We ran HSE06 on RaAuSeF in P4/nmm, No. 129 (-1% biaxial strain in the (110) plane) and found that its calculated band gap is 1.1 eV.
We ran HSE06 on BeCd3Te4 in P3m1, No. 156 and found that its calculated smallest direct gap is 1.811 eV.
We ran PBEsol on ordered In0.25Ga0.25Al0.5N in Cm, No. 8 and found that its volume is 12 Å³/atom.
When B2NP in Pmc21, No. 26 (+1.2% biaxial strain in the (001) plane) is calculated with PET-OMat-S (machine-learned potential), the energy relative to the unstrained cell is 4.448 meV/atom and the mean in-plane stress, positive in tension is 6.644 GPa.
We ran MACE-MPA-0 (machine-learned potential) on Ga4NAs2Sb in I-42m, No. 121 and found that its energy of formation is -0.2 eV/atom.
When Fe3N2 in I4/mmm, No. 139 is calculated with PBEsol+SOC (remark: not the ground state), the density of states within about 0.4 eV of the Fermi level is 1.170 states/eV per atom, the largest spin moment on one atom is 2.513 μB and the largest orbital moment on one atom, in size is 0.068 μB.
When ordered In0.8Ga0.2P0.6Sb0.4 in R3m, No. 160 (at 4 GPa) is calculated with HSE06, the calculated band gap is 0.0 eV.
When CoPd2Al3 in P-3m1 is calculated with EAM (force field), the highest zone-centre vibration of the computed cell is 257.7 cm⁻¹ and the energy of mixing from PdAl and CoAl in the Pm-3m structure is 24.49 meV/atom.
When ordered SrCo3Al0.5Ga1.5 in P-6m2, No. 187 is calculated with SevenNet-0 (machine-learned potential), the bulk modulus is 111 GPa.
We ran PBEsol+D3 on gallium mononitride (GaN) (+1.2% uniaxial strain along [1-100]) and found that its volume is 11 Å³/atom. In experiments on unstrained GaN (P63mc), the volume is 11.52 Å³/atom (diffraction).
We ran PBEsol on Gd2Co5IrPt4 in Immm and found that its bulk modulus is 175 GPa.
We ran HSE06 on CuZnGaSe3 in Cm, No. 8 and found that its volume is 23 Å³/atom.
When C54-titanium disilicide (-1.2% uniaxial strain along [100]) is calculated with HSE06, the volume is 14 Å³/atom. In the lab, unstrained TiSi2 (Fddd) shows a volume of 14.14 Å³/atom (diffraction).
When Lu2NBi in P4/nmm (on the lattice of La2NBi) is calculated with PBEsol, the density of states within about 0.2 eV of the Fermi level is 0.115 states/eV per atom.
We ran r2SCAN on BaScSe2F in P4/mmm, No. 123 and found that its mean electron mass is 0.35 m_e.
We ran SevenNet-l3i5 (machine-learned potential) on NiAuAl2 in P3m1, No. 156 and found that its volume is 16 Å³/atom.
We ran TM on K3LuBr6 in C2/m, No. 12 and found that its volume is 35 Å³/atom.
When KAlSi in P-6m2, No. 187 is calculated with r2SCAN, the density is 1.838 g/cm³ and the lattice constant c is 5.507 Å.
We ran N12 on Ta2Cu in I4/mmm, No. 139 (on the lattice of Ta2Pt) and found that its density of states within about 0.2 eV of the Fermi level is 0.803 states/eV per atom and its mean Fermi velocity is 4.446 10⁵ m/s.
When Ga3AlN3As in Pm (+1.2% biaxial strain in the (001) plane) is calculated with PBEsol, the lowest optical phonon at the zone centre (negative if imaginary) is 62.48 cm⁻¹.
We ran PET-MAD-S 1.6 (machine-learned potential) on ordered In0.2Ga0.4Al0.4P in Imm2, No. 44 and found that its lowest optical phonon at the zone centre (negative if imaginary) is 65.03 cm⁻¹, its mean lattice thermal conductivity at 300 K is 29.82 W/(m K) and its mean lattice thermal conductivity at 300 K with a single isotope of each element is 30.42 W/(m K).
We ran PET-MAD-S 1.6 (machine-learned potential) on Zn3SeTe2 in P63mc, No. 186 and found that its volume is 27 Å³/atom.
We ran r2SCAN+D4 on KLi2SbS4 in I-42m, No. 121 and found that its hole mass (harmonic mean over directions) is 5.053 m_e.
We ran PET-OMat-S (machine-learned potential) on TiNbMoSi in P4mm, No. 99 and found that its shear modulus (Hill average) is 65.06 GPa, its Young's modulus (Hill average) is 173.2 GPa, its elastic constant C11 is 248.1 GPa, its elastic constant C12 is 130.8 GPa, its elastic constant C13 is 122.3 GPa and its elastic constant C33 is 294.6 GPa.
When ordered Ga0.2Al0.8N in R3m, No. 160 is calculated with PBEsol (remark: doubtful), the lattice thermal conductivity along the c axis at 300 K is 58.12 W/(m K).
We ran HSE03 on PtIr2Cu3 in P-6m2, No. 187 (+2.25% biaxial strain in the (0001) plane, other dimensions held) and found that its density of states within about 0.2 eV of the Fermi level is 0.737 states/eV per atom, its energy relative to the unstrained cell is 24.61 meV/atom and its mean in-plane stress, positive in tension is 12.05 GPa.
When AgCoS2 in C2/m, No. 12 is calculated with optB88-vdW, the volume is 17 Å³/atom.
We ran evGW0@r2SCAN on NaH4WNS4 in I-4, No. 82 and found that its calculated band gap is 4.0 eV.
We ran PBEsol on MgTiRhGa in F-43m, No. 216 and found that its bulk modulus is 143 GPa.
When YZn2Ge in P4/mmm, No. 123 is calculated with PET-OMAD-S (machine-learned potential), the volume is 18 Å³/atom.
When hexagonal tungsten silicide in P6222, No. 180 (+2% biaxial strain in the (10-10) plane) is calculated with r2SCAN+D3(BJ), the volume is 14 Å³/atom. Experiment gives unstrained WSi2 (I4/mmm) a volume of 13.48 Å³/atom (diffraction).
We ran HSE06+BSE on zinc metatitanate (ZnTiO3) in P-1, No. 2 (-1% biaxial strain in the (001) plane) and found that its binding energy of the lowest direct exciton is 1.190 eV, its energy of the lowest bright exciton is 4.153 eV and its refractive index at 589 nm with excitons is 2.059.